DFT results

CaCs2F4 [No. 139] | an estimate of Ce³⁺'s light (PBEsol ΔSCF and a learned potential's force constants, scaled to measurement) | predicted energy of the 5d–4f luminescence of Ce³⁺: 3.80 eV